Within r²SCAN, GeSi7 (Pm) (uniaxially strained by -1.2% along [001]) is found to have a lowest optical phonon at the zone centre (negative if imaginary) of 90.59 cm⁻¹.
RuTeSe (Pmn2_1) was studied in GGA-PBEsol, where its lowest optical phonon at the zone centre (negative if imaginary) equals 109.5 cm⁻¹.
Cd2SnSiN4 (Pc) was studied in MACE-MPA-0 (machine-learned potential), where its lowest optical phonon at the zone centre (negative if imaginary) equals 77.37 cm⁻¹.
hcp copper ((0001) plane strained biaxially by +2%) was studied in GGA-PBE, where its lowest optical phonon at the zone centre (negative if imaginary) equals 111.1 cm⁻¹.
Ga2Al3P4As (R3m) was studied in PET-MAD-S 1.6 (machine-learned potential), where its lowest optical phonon at the zone centre (negative if imaginary) equals 53.44 cm⁻¹.
A sheet of WSSe (strained -2% along both in-plane axes) was studied in GGA-PBE, where its lowest optical phonon at the zone centre (negative if imaginary) equals 191.1 cm⁻¹.
Within Stillinger-Weber (force field), Cd2SSe (P3m1) ((0001) plane strained biaxially by -3%) is found to have a lowest optical phonon at the zone centre (negative if imaginary) of 85.31 cm⁻¹.
CdCl2 (R-3m) (+1.5% shear strain between [0001] and [1-100]) was studied in DFT-LDA, where its lowest optical phonon at the zone centre (negative if imaginary) equals 143.3 cm⁻¹.
Within PBE+D3, A-type Lu2O3 (P-3m1) (+1.5% biaxial strain in the (0001) plane, other dimensions held) is found to have a lowest optical phonon at the zone centre (negative if imaginary) of 94.80 cm⁻¹.
Within GGA-PBEsol, Ga2In2AsSb3 (Cm) is found to have a lowest optical phonon at the zone centre (negative if imaginary) of 35.95 cm⁻¹.
GaCr3P (P-42_1m) was studied in PET-OMat-S (machine-learned potential), where its lowest optical phonon at the zone centre (negative if imaginary) equals -75.98 cm⁻¹.
Al3Ta3C5 (P6_3/mmc) was studied in SevenNet-l3i5 (machine-learned potential), where its lowest optical phonon at the zone centre (negative if imaginary) equals -141.1 cm⁻¹.
nickel monosilicide (Pmmn) (uniaxially strained by -1.5% along [001]) was studied in r²SCAN, where its lowest optical phonon at the zone centre (negative if imaginary) equals 188.0 cm⁻¹.
AlGaN2 (P3m1) ((11-20) plane strained biaxially by +1%) was studied in GGA-PBEsol, where its lowest optical phonon at the zone centre (negative if imaginary) equals 180.3 cm⁻¹, its mean electronic relative permittivity equals 5.180 and its long-wavelength refractive index (mean over directions) equals 2.276. In the lab, Al0.5Ga0.5N (alloy, P63mc) shows an electronic permittivity of 4.4 (film, in the basal plane, infrared ellipsometry).
Within MACE-MPA-0 (machine-learned potential), HfSi3C4 (P3m1) is found to have a lowest optical phonon at the zone centre (negative if imaginary) of 32.86 cm⁻¹.
NbZr2TiO8 (C2/m) was studied in MACE-MPA-0 (machine-learned potential), where its lowest optical phonon at the zone centre (negative if imaginary) equals -94.30 cm⁻¹.